rock-salt PbSe in Fm-3m by SCAN → computed band gap Eg 0.65 eV; vs measured: band gap = 0.27 eV (cubic, 300 K)
ZnMg₃O₄ in P4/mmm by PBE+D3(BJ) → computed band gap Eg 2.58 eV
Sb₂STe₂ in R3m by HSE06@PBE → computed band gap Eg 0.65 eV
phenacite-type Ge₃N₄(0001), 4.7 Å thick layer by HSE06@PBE → computed band gap Eg 1.25 eV
monoclinic ZrO₂(001) in P2₁/c, 5.2 Å thick layer by HSE06@PBE → computed band gap Eg 5.86 eV; vs measured: bulk ZrO2 (P21/c): band gap = 5.5 eV
HfS₂, freestanding sheet by HSE06 → computed band gap Eg 2.15 eV
hexagonal ZnSe(112̄0), 4.0 Å thick layer by HSE06@PBE → computed band gap Eg 3.65 eV; vs measured: bulk ZnSe (wurtzite, P63mc): band gap = 2.8 eV (0 K, direct)
trigonal Te(0001), 21.8 Å thick layer by HSEsol → computed band gap Eg 0.00 eV; vs measured: bulk Te (P3121): band gap = 0.33 eV (0 K)